MnH2Se2O8 (P21/c): theory against experiment

### Volume
| source | value | notes |
|---|---|---|
| r2SCAN+U | 12.91 Å³/atom | calculated |
| measured | 12.77 Å³/atom | diffraction |